First-principles data

## SnO (tin monoxide) (space group Pmn2₁, No. 31), -1% biaxial strain in the (001) plane
DD-r²SCANH results
calculated direct gap E_g,dir: 3.076 eV
measured: unstrained SnO (P4/nmm): smallest direct gap = 2.27 eV

## Ga4 Hf1 Sb4 Sc2 Zr1 (space group I4mm, No. 107)
PET-OMAD-S (machine-learned potential) results
C11: 187.2 GPa
C12: 13.43 GPa
C13: 52.06 GPa
C33: 107.8 GPa
C44: -14.55 GPa
maximum phonon frequency at Γ (simulation cell): 252.0 cm⁻¹

## Be1 Cd4 Te5 (space group R3m, No. 160), +2% uniaxial strain along [0001]
MACE-MPA-0 (machine-learned potential) results
strain energy: 2.489 meV atom⁻¹
longitudinal stress in uniaxial tension (+) or compression (−): 1.197 GPa

## Cu1 O8 Pt1 Ru2 (space group Immm, No. 71), -1.5% biaxial strain in the (100) plane
r²SCAN results
unit cell dimension a: 6.312 Å
b-axis lattice constant: 6.179 Å
c lattice constant: 6.288 Å
D_calc: 7.973 g/cm^3
average nearest-neighbor distance ⟨d_NN⟩: 1.900 Å
min. O–1NN distance: 1.854 Å

## Ag2 La1 Y1 (space group Amm2, No. 38)
SevenNet-0 (machine-learned potential) results
minimum optical phonon frequency ω_min at the Γ point (imaginary modes negative): 49.91 cm⁻¹

## Mg4PdAl (space group I422)
HSE06 results
mean atomic volume: 19.7 Å^3/atom

## Heusler TiCo₂Sn (space group Fm3̄m, No. 225)
BLYP results
minimum optical phonon frequency ω_min at the Γ point (imaginary modes negative): 175.4 cm⁻¹

## Al4 Cu1 Ir2 Mo1 (space group P4mm, No. 99)
r²SCAN results
DOS within ~0.2 eV of E_F: 0.365 states/eV per atom
near-E_F spin polarization: 30.18 %
maximum atom-resolved spin moment: 0.762 μ_B

## La1 S1 Se1 (space group Cm, No. 8)
r²SCAN+SOC results
remark: doubtful
hole conductivity effective mass (directional harmonic mean): 0.624 m_e

## BaAgBiS3 (space group P21/m)
PBEsol results
average electron effective mass: 0.37 m_e

## Y3SnAs4 (space group Pm-3m)
r²SCAN results
D_calc: 5.732 g/cm^3
average nearest-neighbor distance ⟨d_NN⟩: 2.917 Å
unit cell dimension a: 5.833 Å
average distance between Sn and its 6 nearest neighbours: 2.917 Å
average distance between Y and its 6 nearest neighbours: 2.917 Å

## CdSnSb2 (space group I-42d), +2.4% biaxial strain in the (100) plane, other dimensions held
r²SCAN results
average nearest-neighbor distance ⟨d_NN⟩: 2.876 Å
min. Cd–1NN distance: 2.876 Å
distance from cadmium to the furthest atom in its first coordination sphere: 2.877 Å

## ordered InP₀.₂Sb₀.₈ (space group I4̄, No. 82)
PBEsol results
mean atomic volume: 32.5 Å^3/atom

## Au2 Ga1 La1 Zn1 (space group I4̄m2, No. 119)
r²SCAN+D3(BJ) results
DOS within ~0.2 eV of E_F: 0.603 states/eV per atom

## Cd1 Cs1 Na1 Se2 (space group I4̄m2, No. 119)
PBEsol results
hole conductivity effective mass (directional harmonic mean): 0.459 m_e
Voigt–Reuss–Hill shear modulus: 12.04 GPa
Hill Young's modulus E_H: 30.45 GPa
C11: 47.70 GPa
C12: 12.31 GPa

## CoInSi (space group P21/m), +3% biaxial strain in the (010) plane
HISS results
mean atomic volume: 15.3 Å^3/atom

## F5 Na1 O1 Rb2 Zr1 (space group I4mm, No. 107)
HSE06 results
E_f: -3.25 eV atom⁻¹

## ZnSnF6 (space group R-3)
r²SCAN+rVV10 results
mean atomic volume: 12.7 Å^3/atom
measured: volume = 13.55 Å³/atom (diffraction)

## As2 Ca1 O8 Pt1 (space group C2/m, No. 12)
PBEsol results
static relative permittivity: 15.1

## SiCl3Br (space group Pmn21)
HSE06+D3(BJ) results
remark: without LO-TO splitting
top zone-centre optical mode: 609 cm⁻¹

## Fe1 Pd5 V2 (space group I4/mmm, No. 139), on the lattice of Co2FePd5
BEEF-vdW results
magnetic moment: 0.47 μB per atom

## delafossite PdCoO₂, +1.2% shear strain between [11-20] and [0001]
r²SCAN results
resistivity ρ at 300 K: 4.8 μΩ-cm
measured: unstrained PdCoO2 (R-3m): resistivity = 3.05 μΩ cm (in the basal plane, 295 K, ion-beam-patterned bars)

## Rh2CuAl (space group P4/mmm)
HSE06 results
remark: without LO-TO splitting
top zone-centre optical mode: 303 cm⁻¹

## P1 Se1 Ti1 (space group Immm, No. 71)
r²SCAN results
D_calc: 5.246 g/cm^3
average nearest-neighbor distance ⟨d_NN⟩: 2.506 Å
unit cell dimension a: 3.401 Å
b-axis lattice constant: 4.851 Å
c lattice constant: 12.11 Å
avg. NN distance at the Ti site (8 neighbors): 2.618 Å

## Ge1 Li1 N1 (space group P6₃mc, No. 186)
HSE06 results
calculated energy band gap: 2.23 eV

## Al5P4Sb (space group R3m), +1% biaxial strain in the (0001) plane, other dimensions held
HSEsol results
calculated direct gap E_g,dir: 1.311 eV

## ordered Hf₀.₅Ti₀.₅Ru (space group P4/mmm, No. 123)
HSE06 results
calculated energy band gap: 0.00 eV

## B2 Mo1 Ta1 (space group C2, No. 5)
HSE06 results
DOS within ~0.4 eV of E_F: 0.290 states/eV per atom

## Pd3 Pt5 (space group R3̄m, No. 166)
PET-MAD-S 1.6 (machine-learned potential) results
C44: 28.33 GPa
Poisson's ratio ν_H in the Hill approximation: 0.409
speed of sound (longitudinal, polycrystalline): 3.773 km s⁻¹
isotropic aggregate V_S: 1.482 km s⁻¹
Debye temperature from elastic constants: 201.8 K

## AlB2-type HfB2 (space group P6/mmm)
r²SCAN results
E_f: -1.07 eV atom⁻¹
measured: formation enthalpy = -334.7 kJ/mol (hexagonal, 298 K)

## TiTaNi2Al4 (space group Pmm2), -3% uniaxial strain along [001], other dimensions held
r²SCAN results
DOS within ~0.2 eV of E_F: 0.639 states/eV per atom
strain energy: 10.79 meV atom⁻¹
longitudinal stress in uniaxial tension (+) or compression (−): -8.417 GPa

## Co1 Fe2 Zn1 (space group P4mm, No. 99)
HSE06 results
DOS within ~0.2 eV of E_F: 0.325 states/eV per atom
near-E_F spin polarization: -25.15 %
maximum atom-resolved spin moment: 3.050 μ_B